DFT results

compound	space group	system	theory	remark	result	measured
BiLi2AsF12	P-1	-0.8% biaxial strain in the (001) plane	SevenNet-l3i5 (machine-learned potential)	-	E_strained − E_unstrained 0.220 meV per atom; average in-plane normal stress (+ tensile, − compressive) -0.322 GPa	-
wurtzite InP	P63mc	-	PBE0	-	computed lowest direct bandgap 1.951 eV	InP (P63mc): band gap = 1.42 eV (nanostructure, 300 K, photoluminescence)
α-LiAlO2	R-3m	-1% uniaxial strain along [0001]	GGA-PBE	-	volume 8.2 Å3/atom	unstrained LiAlO2 (P41212): volume = 10.43 Å³/atom (345 K, diffraction)
SnPS3	C2/m	-	HSE06@PBE	-	computed VBM–CBM gap 1.40 eV	-
Al2AsP	P3m1	on the lattice of Ga2AsP	GGA-PBEsol	-	average nearest-neighbour interatomic distance 2.388 Å; average Al-site bond length (4 nearest neighbors) 2.403 Å	-
In4P2AsSb	R3m	-	MACE-MPA-0+D3(BJ) (machine-learned potential)	doubtful: the cell is unstable against strain in DFT	elastic stiffness constant C44 16.84 GPa; Poisson's ratio νH in the Hill approximation 0.346; theoretical Vickers hardness (Hv, empirical model) 3.007 GPa; polycrystalline longitudinal sound velocity 4.033 km/s; isotropic aggregate VS 1.955 km/s; θD from elastic constants 213.9 K	-
AlSc2N3	Immm	+1.5% biaxial strain in the (001) plane	CHGNet 0.3.0+D3(BJ) (machine-learned potential)	without LO-TO splitting	maximum zone-center phonon frequency (no LO-TO splitting) 539 cm⁻¹	-
NiCoFe4	Pm	+4.5% shear strain between [100] and [010]	GGA-PBEsol	-	average nearest-neighbour interatomic distance 2.396 Å; shortest center-to-vertex distance in the Ni coordination polyhedron 2.415 Å; largest Ni–ligand distance in the first coordination shell 2.873 Å	-
SnSi5C2Ge4	Cm	-	GGA-PBE	-	E_f 0.25 eV atom⁻¹	-
MnP-type FeAs	Pnma	-	GGA-PBEsol	-	largest As–ligand distance in the first coordination shell 2.458 Å	-
TaBiSr2O6	Pmm2	at 2 GPa	GGA-PBEsol	doubtful	me* 3.36 mₑ	-
Co8NbTaTi2	R3m	-	r²SCAN	-	density of states within about 0.4 eV of the Fermi energy 1.294 states/eV per atom	-
ZnCdMgSe3	P3m1	-	WC	-	me* 0.11 mₑ	-
In2ScAlO4	P-3m1	-	SevenNet-0 (machine-learned potential)	-	volume 13.8 Å3/atom	-
GeBi2Sb2Te7	P3m1	+3% biaxial strain in the (0001) plane	LDA	-	volume 31.1 Å3/atom	-
TiSiO4	I41md	-	GGA-PBEsol	-	me* 1.88 mₑ	-
defect chalcopyrite Al2CdTe4	-	-	GGA-PBE	-	volume 33.7 Å3/atom	-
Si	C2/m	+1.2% uniaxial strain along [100]	GFN1-xTB (tight binding)	without LO-TO splitting	maximum zone-center phonon frequency (no LO-TO splitting) 462 cm⁻¹	unstrained Si (diamond, Fd-3m): highest zone-centre phonon = 521 cm⁻¹ (Raman scattering)
MoTiN2	P63/mmc	-	PET-OMAD-S (machine-learned potential)	-	Hill shear modulus 202.0 GPa; isotropic Young's modulus in the Voigt–Reuss–Hill (VRH) scheme 495.0 GPa; elastic stiffness constant C11 531.4 GPa; elastic stiffness constant C12 168.6 GPa; elastic stiffness constant C13 150.9 GPa; elastic stiffness constant C33 717.5 GPa	-
AlGa3P2As2	Pmm2	-	PET-OMat-S (machine-learned potential)	-	volume 22.2 Å3/atom	-
SnCdO3	R32	+1.5% uniaxial strain along [1-100]	PET-MAD-S 1.6+D3(BJ) (machine-learned potential)	-	volume 12.8 Å3/atom	-
Ge4SSe3	Pm	-	HSE06@PBE	-	computed lowest direct bandgap 1.662 eV	-
CaKCO3F	P-6m2	-1.2% biaxial strain in the (0001) plane	WC	-	E_strained − E_unstrained 1.840 meV per atom; average in-plane normal stress (+ tensile, − compressive) -1.660 GPa	-
Al2GaInN4	Pm	+2.4% biaxial strain in the (010) plane	GGA-PBEsol	-	hole effective mass (harmonic mean over directions) 0.475 mₑ; E_strained − E_unstrained 14.94 meV per atom; average in-plane normal stress (+ tensile, − compressive) 8.403 GPa	-